Calculated properties

formula & space group & case & theory & remark & result & measured \\
\hline
V2N & P-3m1 & - & PBE & - & near-Fermi-level density of states (DOS, window half-width ≈ 0.2 eV) 0.552 states/eV per atom; average electron speed at the Fermi level 4.026 10⁵ m/s & - \\
ordered Sn$_{0.5}$Si$_{0.5}$O$_2$ & P6$_3$mc & - & PBEsol & doubtful & orientationally averaged effective hole mass (harmonic average) 2.800 mₑ & - \\
ordered GaP$_{0.5}$Sb$_{0.5}$ & R3m & at 8 GPa & r2SCAN & - & cell volume per atom 22.1 Å³/atom & - \\
Ce$_{2}$BiO$_{2}$ & I4/mmm, no. 139 & - & SCAN & - & magnetic moment 0.29 μ_B/atom & - \\
ZnGaInO$_4$ & Imma & - & PBEsol & - & calculated E$_{gap}$ 1.59 eV & ZnGaInO4 (R-3m): band gap 3.27 eV (powder, optical gap) \\
M'-TaLuO$_4$ & - & +0.5% uniaxial strain along [010] & r2SCAN & - & cell parameter a 5.063 Å; unit cell dimension b 5.450 Å; cell parameter along the c axis 5.245 Å; mass per unit volume 9.688 g/cm3; mean nearest-neighbor separation 1.971 Å; shortest bond length from Ta to its first coordination sphere 1.875 Å & TaLuO4 (M'-type fergusonite, P2/a, P2/c): a = 5.237, b = 5.424, c = 5.058 Å (ceramic, P2/a setting, powder XRD, on the paper's own axes); unstrained TaLuO4 (phase not stated): density 9.75 g/cm³ \\
MnCo$_2$Fe$_3$ & P$\bar{3}$m1 & - & MACE-MPA-0 (machine-learned potential) & - & cell volume per atom 11.5 Å³/atom & - \\
2H-SiC & - & - & PBEsol & without LO-TO splitting & highest optical phonon frequency at Γ 828 cm^-1 & SiC (3-layer polytype, F-43m): highest zone-centre phonon 795 cm⁻¹ (Raman) \\
PbLi$_4$Se$_2$I$_2$ & P4/mmm & - & PBE+D3 & - & Debye characteristic temperature from elastic data 177.9 K & - \\
BaSrMgReO6 & F-43m & - & PET-OMat-S (machine-learned potential) & - & cell volume per atom 13.2 Å³/atom & - \\
ZnMg$_2$O$_3$ & I4/mmm & +0.8% biaxial strain in the (001) plane & GLLB-SC & - & orientationally averaged effective hole mass (harmonic average) 1.005 mₑ & - \\
LiBiTi2O6 & Pmm2 & - & HSE03 & - & calculated direct gap E$_g$,dir 4.353 eV & - \\